First-principles data

r2SCAN meta-GGA predicts that RuAsTe (space group P2_1/c) has a cell length a of 6.395 angstrom, a b-axis length of 6.328 angstrom, a lattice constant c of 6.439 angstrom, a volumetric mass density of 8.432 g/cc, an average nearest-neighbor distance of 2.507 angstrom and an angle between the a and c axes of the conventional cell of 113.4 deg. Experiment gives it a density of 8.58 g/cm³ (arsenopyrite type, 298 K, X-ray density). r²SCAN+rVV10 predicts that Pb3Bi2Se6 (space group R-3m) has a cell length a of 4.243 angstrom, a lattice constant c of 61.27 angstrom, a volumetric mass density of 7.893 g/cc and an average nearest-neighbor distance of 2.979 angstrom. r2SCAN meta-GGA gives FeGa2Si (space group P6_3/mmc) (-1.2% biaxial strain in the (0001) plane) a cell length a of 3.926 angstrom, a lattice constant c of 7.922 angstrom, a volumetric mass density of 7.014 g/cc, an average nearest-neighbor distance of 2.428 angstrom, a shortest Fe–neighbor distance in the first coordination shell of 2.267 angstrom and a distance from Fe to its farthest first-shell neighbor of 2.641 angstrom. rVV10 predicts that InTeI (space group P-1) has a cell length a of 4.481 angstrom, a b-axis length of 7.467 angstrom, a lattice constant c of 8.110 angstrom, a volumetric mass density of 5.192 g/cc, an average nearest-neighbor distance of 2.808 angstrom and an average nearest-neighbor distance around In (CN = 4) of 2.868 angstrom. Measurements on InTeI (monoclinic, P21/c) find a density of 5.07 g/cm³ (experimental density, not X-ray). HSE06 hybrid DFT predicts that LaAlSeS (space group Pm) has a cell length a of 4.230 angstrom, a b-axis length of 4.098 angstrom, a lattice constant c of 5.772 angstrom, a volumetric mass density of 4.867 g/cc, an average nearest-neighbor distance of 2.585 angstrom and a nearest-neighbor distance averaged over Se atoms of 2.435 angstrom. r2SCAN meta-GGA gives MoPdNi2Ge2 (space group P4mm) (-1.5% uniaxial strain along [001]) a cell length a of 3.630 angstrom, a lattice constant c of 6.151 angstrom, a volumetric mass density of 9.526 g/cc, an average nearest-neighbor distance of 2.411 angstrom, a shortest Pd–neighbor distance in the first coordination shell of 2.457 angstrom and a distance from Pd to its farthest first-shell neighbor of 3.190 angstrom. DFT (PBEsol) gives MgZn4Te5 (space group I-4) a cell length a of 9.704 angstrom, a lattice constant c of 6.148 angstrom, a volumetric mass density of 5.300 g/cc, an average nearest-neighbor distance of 2.644 angstrom and an average nearest-neighbor distance around Zn (CN = 4) of 2.632 angstrom. HSE06 hybrid DFT gives elpasolite Cs2KScCl6 a cell length a of 11.01 angstrom, a volumetric mass density of 2.800 g/cc and an average nearest-neighbor distance of 2.825 angstrom. In the lab, Cs2KScCl6 (Fm-3m) shows a = 10.88 Å (elpasolite (cubic K2NaAlF6 type), powder X-ray diffraction). r2SCAN meta-GGA gives WH (space group P63/mmc) a cell length a of 2.928 angstrom, a lattice constant c of 4.729 angstrom, a volumetric mass density of 17.48 g/cc, an average nearest-neighbor distance of 2.063 angstrom, a shortest W–neighbor distance in the first coordination shell of 2.063 angstrom and a distance from W to its farthest first-shell neighbor of 2.063 angstrom. r2SCAN meta-GGA predicts that ZrFeRhGa (space group F-43m) has a cell length a of 6.152 angstrom, a volumetric mass density of 9.120 g/cc, an average nearest-neighbor distance of 2.664 angstrom, a shortest Fe–neighbor distance in the first coordination shell of 2.664 angstrom and a distance from Fe to its farthest first-shell neighbor of 2.664 angstrom. r2SCAN meta-GGA gives Be3Hg2ZnS6 (space group P3m1) (-1.2% biaxial strain in the (0001) plane) a cell length a of 3.647 angstrom, a lattice constant c of 19.14 angstrom, a volumetric mass density of 5.167 g/cc, an average nearest-neighbor distance of 2.209 angstrom, a shortest Hg–neighbor distance in the first coordination shell of 2.439 angstrom and a distance from Hg to its farthest first-shell neighbor of 2.522 angstrom. r2SCAN meta-GGA gives KAuSe2 (space group P4/mbm) a cell length a of 7.777 angstrom, a lattice constant c of 3.694 angstrom, a volumetric mass density of 5.857 g/cc, an average nearest-neighbor distance of 2.740 angstrom, a shortest K–neighbor distance in the first coordination shell of 3.483 angstrom and a distance from K to its farthest first-shell neighbor of 3.889 angstrom. As measured, it has a = 7.699, c = 3.665 Å (diffraction). r2SCAN meta-GGA gives TiMoSiC3 (space group P3m1) a cell length a of 3.278 angstrom, a lattice constant c of 15.60 angstrom, a volumetric mass density of 4.758 g/cc and an average nearest-neighbor distance of 1.953 angstrom. r2SCAN meta-GGA gives HfTiCu (space group I4mm) a cell length a of 3.057 angstrom, a lattice constant c of 10.82 angstrom, a volumetric mass density of 9.524 g/cc, an average nearest-neighbor distance of 2.725 angstrom, a shortest Ti–neighbor distance in the first coordination shell of 2.655 angstrom and a distance from Ti to its farthest first-shell neighbor of 3.421 angstrom. r2SCAN meta-GGA predicts that cubic ReO3 (space group Pm-3m) has a cell length a of 3.746 angstrom, a volumetric mass density of 7.396 g/cc, an average nearest-neighbor distance of 1.873 angstrom and a shortest interatomic distance involving Re of 1.873 angstrom. In experiments on it, a = 3.752 Å (ReO3 type) and the density is 7.43 g/cm³. r²SCAN+D3(BJ) gives ZrSnS4 (space group P2/m) a cell length a of 5.903 angstrom, a b-axis length of 3.654 angstrom, a lattice constant c of 6.415 angstrom, a volumetric mass density of 4.061 g/cc, an average nearest-neighbor distance of 2.554 angstrom and an average nearest-neighbor distance around Zr (CN = 6) of 2.577 angstrom. r2SCAN meta-GGA gives HfZr2TiO8 (space group P-42m) a cell length a of 5.070 angstrom, a lattice constant c of 5.062 angstrom, a volumetric mass density of 6.849 g/cc and an average nearest-neighbor distance of 1.995 angstrom. r2SCAN meta-GGA predicts that cesium hexafluoroaurate(V) (space group R-3m) (remark: doubtful: two programs disagree under PBEsol) has a cell length a of 8.031 angstrom. r2SCAN meta-GGA gives KHI2 (space group I4/mcm) a cell length a of 8.044 angstrom, a lattice constant c of 8.648 angstrom, a volumetric mass density of 3.489 g/cc, an average nearest-neighbor distance of 2.357 angstrom, a shortest K–neighbor distance in the first coordination shell of 3.692 angstrom and a distance from K to its farthest first-shell neighbor of 3.692 angstrom. DFT (PBEsol) gives rocksalt zinc(II) sulfide (space group Fm-3m) a cell length a of 5.018 angstrom, a volumetric mass density of 5.122 g/cc and an average nearest-neighbor distance of 2.509 angstrom. Measurements on ZnS (phase not stated) find a density of 4.08 g/cm³ (CVD material). r2SCAN meta-GGA gives Ru2NiAl3 (space group P-3m1) a cell length a of 4.165 angstrom, a lattice constant c of 5.080 angstrom, a volumetric mass density of 7.436 g/cc, an average nearest-neighbor distance of 2.521 angstrom, a shortest Ru–neighbor distance in the first coordination shell of 2.511 angstrom and a distance from Ru to its farthest first-shell neighbor of 2.569 angstrom. rev-vdW-DF2 predicts that AsSeCl (space group P6_3mc) has a cell length a of 3.730 angstrom, a lattice constant c of 12.08 angstrom, a volumetric mass density of 4.322 g/cc and an average nearest-neighbor distance of 2.651 angstrom. r2SCAN meta-GGA predicts that Al3NPSb (space group Cm) has a cell length a of 12.56 angstrom, a b-axis length of 3.718 angstrom, a lattice constant c of 5.255 angstrom, a volumetric mass density of 3.686 g/cc, an average nearest-neighbor distance of 2.120 angstrom and an average nearest-neighbor distance around Sb (CN = 4) of 2.615 angstrom. r2SCAN meta-GGA predicts that Mg2AgInS4 (space group Cm) has a cell length a of 14.78 angstrom, a b-axis length of 4.062 angstrom, a lattice constant c of 7.053 angstrom, a volumetric mass density of 3.528 g/cc, an average nearest-neighbor distance of 2.443 angstrom and an angle between the a and c axes of the conventional cell of 117.4 deg. r2SCAN meta-GGA gives MgSc2SnO6 (space group R3) (at 4 GPa) a cell length a of 5.262 angstrom, a lattice constant c of 14.06 angstrom, a volumetric mass density of 4.860 g/cc, an average nearest-neighbor distance of 2.035 angstrom, a shortest O–neighbor distance in the first coordination shell of 2.025 angstrom and a distance from O to its farthest first-shell neighbor of 2.202 angstrom. r2SCAN meta-GGA predicts that TaRh2Ni (space group P4/mmm) has a cell length a of 3.852 angstrom, a lattice constant c of 3.691 angstrom, a volumetric mass density of 13.51 g/cc and an average nearest-neighbor distance of 2.667 angstrom. r2SCAN meta-GGA predicts that YTiIr2Al (space group I-4m2) has a cell length a of 4.020 angstrom, a lattice constant c of 11.39 angstrom, a volumetric mass density of 9.886 g/cc and an average nearest-neighbor distance of 2.652 angstrom. r2SCAN meta-GGA predicts that K2HfCl2I4 (space group C2/m) has a cell length a of 12.97 angstrom, a b-axis length of 8.196 angstrom, a lattice constant c of 8.131 angstrom, a volumetric mass density of 4.087 g/cc, an average nearest-neighbor distance of 2.805 angstrom and an angle between the a and c axes of the conventional cell of 128.3 deg. r²SCAN+rVV10 predicts that HfSnS2Te2 (space group P3m1) has a cell length a of 3.835 angstrom, a lattice constant c of 12.93 angstrom, a volumetric mass density of 6.215 g/cc and an average nearest-neighbor distance of 2.691 angstrom. r2SCAN meta-GGA predicts that KInS (space group P21/m) (+3% biaxial strain in the (001) plane) has a cell length a of 6.299 angstrom, a b-axis length of 4.558 angstrom, a lattice constant c of 7.321 angstrom, a volumetric mass density of 3.243 g/cc, an average nearest-neighbor distance of 2.832 angstrom and a shortest In–neighbor distance in the first coordination shell of 2.633 angstrom. r2SCAN meta-GGA gives Rb2CdCl4 (space group I4/mmm) a cell length a of 5.220 angstrom, a lattice constant c of 16.25 angstrom, a volumetric mass density of 3.190 g/cc and an average nearest-neighbor distance of 2.790 angstrom. Measurements on Rb2CdCl4 (I4/mmm) find a = 5.195, c = 16.13 Å (single crystal, 295 K, single-crystal X-ray diffraction). r2SCAN meta-GGA predicts that Cd2HgSTe2 (space group Imm2) has a cell length a of 4.506 angstrom, a b-axis length of 4.508 angstrom, a lattice constant c of 18.82 angstrom, a volumetric mass density of 6.190 g/cc and an average nearest-neighbor distance of 2.711 angstrom.